Simulation summary

[r2SCAN] Ba2MgS2Br2 (I4/mmm) (remark: without LO-TO splitting): highest zone-center phonon = 363 cm-1
[PBEsol] KAcPH (P4/nmm): calculated band gap = 0.73 eV
[HSE06] Ba4Zn2Bi3P (Cm): volume = 35.6 Å³/atom
[LDA] PbSnO3 (R-3), at 9 GPa: volume = 13.9 Å³/atom [expt.: PbSnO3 (Fd-3m) at ambient pressure: volume 15.39 Å³/atom (diffraction)]
[PBEsol] Ni2Ir (P-6m2): transverse speed of sound in a polycrystal = 2.638 km/s, elastic Debye temperature = 385.6 K
[LDA] Sr2CuO4 (I4/mmm): density of states within about 0.2 eV of the Fermi level = 0.635 states/eV per atom
[optB88-vdW] Sr2Al3 (Fdd2): density of states within about 0.2 eV of the Fermi level = 0.588 states/eV per atom
[r2SCAN] CdZn5STe4Se (Cm): volume = 26.9 Å³/atom
[PET-OMat-S (machine-learned potential)] SnTe (Pnma) (remark: without LO-TO splitting): highest zone-center phonon = 131 cm-1
[HSE06] Hf2Mo3VC6 (P3m1): calculated band gap = 0.00 eV
[SCAN+rVV10] Tl2PtBr5Cl (I4mm): formation energy = -0.89 eV/atom
[r2SCAN] NaLi3Sr2O4 (Cm): mean electronic relative permittivity = 3.144, long-wavelength refractive index (mean over directions) = 1.773
[Vashishta (force field)] wurtzite InP (P63mc), -0.75% uniaxial strain along [1-100] (remark: without LO-TO splitting): highest zone-center phonon = 359 cm-1 [expt.: unstrained InP (zinc blende (B3), F-43m): highest zone-centre phonon 306.9 cm⁻¹ (confocal micro-Raman)]
[PBEsol] LuCoH6 (R-3m): electron effective mass = 0.65 m_e
[HSE06] Ga2SnPbSe2 (Cm), on the lattice of Ga2SnGeSe2: calculated band gap = 0.00 eV
[PET-MAD-S 1.6 (machine-learned potential)] Ti3MoSi2 (Fmm2): volume = 15.1 Å³/atom
[HSE06] Cs2Ag2HfSe3S (P1): highest zone-centre vibration of the computed cell = 356.2 cm⁻¹, energy of mixing from Cs2Ag2HfSe4 and Cs2Ag2HfS4 in the C222 structure = 0.310 meV/atom
[HSE06] Ba5SrS2Se4 (C2/m): energy of mixing from Ba3SSe2 and Sr3SSe2 in the P-3m1 structure = 7.072 meV/atom
[rigid-ion Morse (force field)] SiO2 (I41/amd) (remark: doubtful: it relaxed to a cell whose proportions differ from the given one's by over 8%; without LO-TO splitting): highest zone-center phonon = 961 cm-1 [expt.: SiO2 (P42/mnm): highest zone-centre phonon 966.2 cm⁻¹ (Raman)]
[PET-OMat-S (machine-learned potential)] Sn3Si6C (Imm2), +1% biaxial strain in the (001) plane: energy relative to the unstrained cell = 1.630 meV/atom, mean in-plane stress, positive in tension = 1.191 GPa
[PBEsol] LaHfSbO6 (P312) (remark: doubtful: two programs disagree under PBEsol): hole mass (harmonic mean over directions) = 6.223 m_e
[BEEF-vdW] Ta3Sb (Pm-3m) (remark: doubtful): density of states within about 0.2 eV of the Fermi level = 0.292 states/eV per atom, mean Fermi velocity = 3.397 10⁵ m/s
[mBEEF] IrCuZn4Si2 (P-6m2): formation energy = -0.10 eV/atom
[PBEsol] KBrCl2 (R-3m): elastic Debye temperature = 130.9 K